Crystal & Symmetry & System & Method & Remark & Result & experimental value \\
\hline
Ga₄Bi₂Se₆Te₃ & - & sheet & MACE-MPA-0 (machine-learned potential) & - & energy of formation -0.33 eV per atom & - \\
NbFeSn₂O₆ & P4/mmm, tetragonal & - & HSEsol & - & largest spin moment on one atom 4.233 μB & - \\
VTaN₂ & P3m1, trigonal & - & PW91 & - & density of states within about 0.2 eV of the Fermi level 0.412 states/eV per atom; mean Fermi velocity 2.609 10⁵ m/s & - \\
ZnSiN2 & P3m1 & +1.6% uniaxial strain along [1-100], other dimensions held & DFT (PBEsol) & - & calculated smallest direct gap 0.595 eV & - \\
NaCl-type CuO & - & - & DFT (LDA) & - & energy of formation -0.65 eV per atom & CuO (C2/c): formation enthalpy -156.1 kJ/mol (298 K) \\
In₆TeSSe₄ & - & sheet, uniaxial ΔL/L0 = +1.6% along the in-plane direction orthogonal to a shortest lattice vector & DFT (r2SCAN) & doubtful & electron affinity 4.25 eV & - \\
fluorite-type SrCl₂ & Fm-3m, cubic & - & DFT (PBEsol) & - & static permittivity 7.8 & static permittivity 9.19 (298 K) \\
Cs2TiBr3I3 & R3m & on the lattice of Cs2ZrBr3I3 & DFT (r2SCAN) & - & mean distance to the nearest neighbour 2.940 Å; mean distance from the Ti site to its 6 nearest neighbours 2.653 Å & - \\
SnPbO₃ & Amm2, orthorhombic & - & SevenNet-0 (machine-learned potential) & without LO-TO splitting & top optical phonon 608 cm⁻¹ & - \\
cubic perovskite ZrBaO₃ & - & uniaxial [111] strain of -0.8% & PET-OMAD-S (machine-learned potential) & - & energy relative to the unstrained cell 0.602 meV/atom; uniaxial stress, positive in tension -1.651 GPa & - \\
Re₂ZrHfSi₂ & Amm2, orthorhombic & uniaxial [100] strain of -0.75% & DFT (PBEsol) & - & density of states within about 0.4 eV of the Fermi level 0.257 states/eV per atom & - \\
SiO2 & P6222 & - & DFT (PBE) & without LO-TO splitting & top optical phonon 1163 cm⁻¹ & SiO2 (rutile (stishovite), P42/mnm): highest zone-centre phonon 967 cm⁻¹ (Raman scattering) \\
Ga₃AlAs₂Bi₂ & Pm, monoclinic & -1% (001) biaxial strain & DFT (PBEsol) & - & density of states within about 0.2 eV of the Fermi level 0.092 states/eV per atom & - \\
TaO₂F & P4/mmm, tetragonal & uniaxial [110] strain of -0.75% & HSE06@PBE & - & calculated smallest direct gap 4.339 eV & unstrained TaO2F (perovskite-type with empty A site, Pm-3m): band gap 4.1 eV (powder, diffuse reflectance) \\
WHfO₅ & Pmn2₁, orthorhombic & +1% (100) biaxial strain & DFT (r2SCAN) & - & energy relative to the unstrained cell 2.772 meV/atom; mean in-plane stress, positive in tension 3.329 GPa & - \\
Ta₃LaPb₃O₁₂ & R3m, rhombohedral & uniaxial [0001] strain of -1% & DFT (PBEsol) & - & mean electron mass 0.66 electron masses & - \\
ordered Mg₀.₅Zn₀.₅O & P3m1, trigonal & +1% (10-10) biaxial strain & DFT (PBEsol) & - & calculated band gap 1.58 eV & Mg0.5Zn0.5O (alloy): band gap 4.5 eV (film) \\
NiCoGeSi & Pm, monoclinic & uniaxial [100] strain of -2.4% & DFT (PBE) & - & longest distance from Si to its first shell of neighbours 2.739 Å; mean transverse strain 1.151 % & - \\
Pb₄Hg₃InNa₈ & P-6m2, hexagonal & +3% (0001) biaxial strain & DFT (PBE) & - & strain normal to the (0001) plane -0.878 % & - \\
AlInO₃ & R3c, rhombohedral & - & SCAN & - & calculated band gap 3.02 eV & - \\
Sc₂Bi₂SeS₃Te₂ & - & sheet & DFT (PBE) & - & mean distance to the nearest neighbour 2.697 Å; height between the outermost atoms 6.719 Å; lattice constant a 4.073 Å; lattice constant b 7.151 Å; mean distance from the Sc site to its 3 nearest neighbours 2.572 Å & - \\
Ca₂NCl & R-3m, rhombohedral & under uniaxial strain of -3% in the [0001] direction, other dimensions fixed & DFT (r2SCAN) & - & calculated band gap 2.57 eV & - \\
CSi₃O₈ & Fmm2, orthorhombic & - & MACE-MPA-0 (machine-learned potential) & - & volume 15.7 Å³ per atom & - \\
SnAl₂SrO₆ & I-42m, tetragonal & - & DFT (r2SCAN) & - & energy of formation -2.68 eV per atom & - \\